Simulation summary

Calculations on PbSiGe2 in P3m1 (+1.5% equibiaxial strain in (0001), other strain components zero) with GGA-PBE (remark: doubtful) yield an average Fermi velocity of 3.624 10⁵ m/s. With PBE+U, we obtain for Co2K2P2O9 in P-1 an average volume per atom of 16.8 Å^3/atom. Calculations on GeSiO4 in Cmmm with GW (G0W0@PBE) yield a calculated band gap E_g of 5.19 eV. Calculations on Ga2NiS4 in C2/m with TPSS yield a largest on-site spin moment of 1.225 Bohr magnetons. Calculations on ordered In0.8Ga0.2P0.6As0.4 in R3m (ε_biax = -2.4% in the (0001) plane) with GFN1-xTB (tight binding) yield an average volume per atom of 25.2 Å^3/atom. Calculations on an atomically thin sheet of InLiCl4 with GGA-PBEsol yield an IP of 8.04 eV. Calculations on MgGeO2 in P4mm (at p = 3 GPa) with rev-vdW-DF2 yield an electron band mass of 0.59 m0. Calculations on IrPt3Si4 in Pm (-3% uniaxial strain along [001], other dimensions held) with GGA-PBEsol yield a calculated band gap E_g of 0.00 eV. With GGA-PBEsol, we obtain for Zr2YKO6 in P4/mmm a D_calc of 4.969 g/cm3, a nearest-neighbor distance averaged over all atoms of 2.196 Å, a cell parameter a of 4.059 Å, a c of 8.243 Å and an average distance from the Zr site to its 6 nearest neighbors of 2.060 Å. With r²SCAN, we obtain for PbSbO3 in Pm-3m an average volume per atom of 14.6 Å^3/atom. With MACE-MPA-0 (machine-learned potential), we obtain for Ni2CoIrSi4 in Pm (ε_biax = +3% in the (001) plane) an average volume per atom of 13.0 Å^3/atom. Calculations on VTi3O6 in R3 with GGA-PBEsol yield a cell parameter a of 5.000 Å, a c of 13.96 Å, a D_calc of 4.788 g/cm3, a nearest-neighbor distance averaged over all atoms of 1.976 Å, a shortest center-to-vertex distance in the V coordination polyhedron of 2.020 Å and a longest center-to-vertex distance in the V coordination polyhedron of 2.037 Å. Calculations on Au5Co3 in P4mm with EAM (force field) yield an elastic stiffness c44 of 62.02 GPa. With r²SCAN, we obtain for WTaS2Se2 in P3m1 (ε_biax = +0.5% in the (0001) plane) a near-Fermi-level density of states (DOS, window half-width ≈ 0.4 eV) of 0.319 states/eV per atom. With PBE+U, we obtain for Na2Mn3SbO8 in P31c a calculated k-mesh bandgap (can be wider than the actual bandgap, values under 0.1 eV given as 0) of 1.43 eV. With GGA-PBE, we obtain for Co2NiSiGe in P-6m2 (+3% equibiaxial strain in (0001), other strain components zero) a nearest-neighbor distance averaged over all atoms of 2.389 Å, a shortest center-to-vertex distance in the Ge coordination polyhedron of 2.491 Å and a longest center-to-vertex distance in the Ge coordination polyhedron of 2.571 Å. With SCAN, we obtain for cubic SrSnO3 in Pm-3m a calculated band gap E_g of 1.70 eV. In experiments on SrSnO3 (orthorhombic perovskite, Pnma), the band gap is 4.27 eV (indirect). Calculations on GaInNAs in P3m1 with GGA-PBEsol yield an average volume per atom of 18.6 Å^3/atom. With r²SCAN+rVV10, we obtain for HfNb4C5 in R-3m (+2.4% biaxial strain in the (0001) plane, other dimensions held) a strain energy of 27.65 meV per atom and a mean in-plane normal stress in the tension-positive convention of 15.78 GPa. With GGA-PBEsol, we obtain for Mn2SSe in C2/m (+1.6% uniaxial strain along [001]) (remark: doubtful: the gap is so narrow that the bands may be inverted) an orientationally averaged effective hole mass (harmonic average) of 0.195 m0. Calculations on herzenbergite (SnS) with HSE06@PBE (remark: doubtful) yield a calculated band gap E_g of 1.34 eV. In the lab, SnS (Pnma) shows a band gap of 1.09 eV (Pnma). Calculations on SnSi5 in P3m1 (ε_biax = -1.2% in the (0001) plane) with PET-OMAD-S (machine-learned potential) yield a strain energy of 3.063 meV per atom and a mean in-plane normal stress in the tension-positive convention of -1.895 GPa. With GGA-PBEsol, we obtain for Pd3PtCo3W in P-4m2 (same cell size and shape as WCo3PtNi3) a near-Fermi-level density of states (DOS, window half-width ≈ 0.2 eV) of 0.807 states/eV per atom, a spin polarization near the Fermi level of -29.28 % and a largest on-site spin moment of 0.868 Bohr magnetons. With SevenNet-l3i5 (machine-learned potential), we obtain for TiV2MoN4 in P-3m1 (P-3m1 order with 9% unlike pairs) a G_VRH of 68.83 GPa, a VRH-averaged elastic modulus E of 188.6 GPa, a max. Γ phonon freq. (computed cell) of 641.0 cm-1, an energy relative to the P3m1 ordering with 9% unlike pairs of 2.876 meV per atom, a ν (Hill average) of 0.370 and a longitudinal acoustic velocity (polycrystalline average) of 7.126 km s⁻¹. With TPSS, we obtain for Cu4Zr3Si2 in P-62m a near-Fermi-level density of states (DOS, window half-width ≈ 0.2 eV) of 0.378 states/eV per atom. Calculations on CaS in P63/mmc with revPBE+D3(BJ) (remark: without LO-TO splitting) yield a top zone-centre optical mode of 272 cm-1. As measured, CaS (Fm-3m) has a highest zone-centre phonon of 229 cm⁻¹ (single crystal, infrared reflection). Calculations on NbS2 in P63/mmc with r²SCAN+rVV10 (remark: without LO-TO splitting) yield a top zone-centre optical mode of 405 cm-1. Measurements on NbS2 (3-layer polytype, R3m) find a highest zone-centre phonon of 450 cm⁻¹ (Raman spectroscopy). Calculations on AlSbNP in P3m1 with WC (remark: doubtful: it includes the strain energy of another functional's geometry) yield a ΔH_f of -0.22 eV per atom. Calculations on cubic perovskite AlYO3 in Pm-3m with r²SCAN yield an electron band mass of 0.47 m0. With GGA-PBEsol, we obtain for ordered Ti0.75Hf0.25Si in Pmmm (same cell size and shape as Ti3VSi4) a near-Fermi-level density of states (DOS, window half-width ≈ 0.2 eV) of 0.532 states/eV per atom. With GGA-PBEsol, we obtain for ordered Cd0.5Zn0.5Te in P3m1 an orientationally averaged effective hole mass (harmonic average) of 0.181 m0. Calculations on TiSrO3 in Amm2 with GGA-PBEsol yield an average volume per atom of 11.8 Å^3/atom. Experimentally, TiSrO3 (Pm-3m) has a volume of 11.91 Å³/atom (diffraction).